Within MVS, Sr2Y2CuAgSe6 in Amm2 is found to have a computed smallest direct gap of 1.892 eV.
Within SCAN, NaCuS in P6_3/mmc is found to have a computed smallest direct gap of 0.792 eV.
Ru2Ni in P-3m1 (biaxially strained by +1.6% in the (0001) plane) was studied in MS2, where its volume equals 12.9 Å³/atom.
In3Ga5Se5S3 in P3m1 was studied in HSE06+D3(BJ), where its computed smallest direct gap equals 1.629 eV and its hole mass (harmonic mean over directions) equals 0.347 m_e.
Ca3NBi in P6_3/mmc was studied in rMGGAC, where its computed band gap equals 1.02 eV.
Within PET-OMat-S (machine-learned potential), Ba2Al3NiGe4 in C222 (remark: doubtful: the cell and its end members may not have kept one structure) is found to have an energy of mixing from BaAl2Ge2 and BaNi2Ge2 in the I4/mmm structure of 6.867 meV/atom.
Within PET-OMat-S (machine-learned potential), La3Pt6CuAu2 in C2/m is found to have a volume of 19.4 Å³/atom.
Within PBEsol, Mg3Zr in P4/mmm is found to have a density of states within about 0.2 eV of the Fermi level of 0.623 states/eV per atom, a mean Fermi velocity of 4.839 10⁵ m/s, a shear modulus (Hill average) of 32.42 GPa, a Young's modulus (Hill average) of 80.66 GPa, an elastic constant C11 of 88.85 GPa and an elastic constant C12 of 34.71 GPa.
Cs2PuBr5Cl in Cm was studied in PET-OMat-S (machine-learned potential), where its volume equals 40.2 Å³/atom.
HfRhPtMg in I-4m2 was studied in HSE06, where its computed band gap equals 0.00 eV.
Within HISS, BaSrAuAg in F-43m is found to have a lowest optical phonon at the zone centre (negative if imaginary) of 41.92 cm⁻¹.
Within PBEsol, MgAl2O4 spinel in Fd-3m (-2.4% biaxial strain in the (111) plane) is found to have an energy relative to the unstrained cell of 15.86 meV/atom and a mean in-plane stress, positive in tension of -11.17 GPa.
SrAu2O4 in I4_1/a was studied in HSE06, where its computed smallest direct gap equals 3.247 eV.
Within PET-MAD-S 1.6 (machine-learned potential), AgGaSn2 in P4/mmm is found to have a formation energy of 0.17 eV/atom.
Na2TlInBr4 in P2/m (+1.5% strain applied along the [100] axis) was studied in HSE06 (remark: without LO-TO splitting), where its highest zone-center phonon frequency equals 141 cm-1.
alpha-zinc pyrovanadate in C2/c (-1.5% strain applied along the [001] axis) was studied in r²SCAN+rVV10, where its energy relative to the unstrained cell equals 1.011 meV/atom and its uniaxial stress, positive in tension equals -1.632 GPa.
In2Al3GaAs4P2 in Cm (at 2 GPa) was studied in evGW@r²SCAN, where its computed band gap equals 1.60 eV.
SnPtS2TeSe in C2/m was studied in r²SCAN+rVV10 (remark: doubtful: it includes the strain energy of another functional's geometry), where its energy of mixing from SnPtS2Te2 and SnPtS2Se2 in the P2/m structure equals -0.474 meV/atom.
TaNb5S6 in P-31m was studied in PBEsol, where its volume equals 15.1 Å³/atom.
Within MACE-MPA-0 (machine-learned potential), Cd3Hg5S6Se2 in P3m1 is found to have a bulk modulus of 46 GPa.
Within HSE06, NiAl2 in P-62m is found to have a density of states within about 0.2 eV of the Fermi level of 0.292 states/eV per atom.
OsBi2 in Pnnm was studied in r²SCAN, where its formation energy equals 0.37 eV/atom.
Mo3Rh2Co in P-6m2 was studied in HSE06 (remark: doubtful), where its volume equals 14.2 Å³/atom.
When SrZn5 (Pnma) is measured, the volume is 19.59 Å³/atom (diffraction). Within PBEsol, SrZn5 in F-43m is found to have a volume of 18.2 Å³/atom.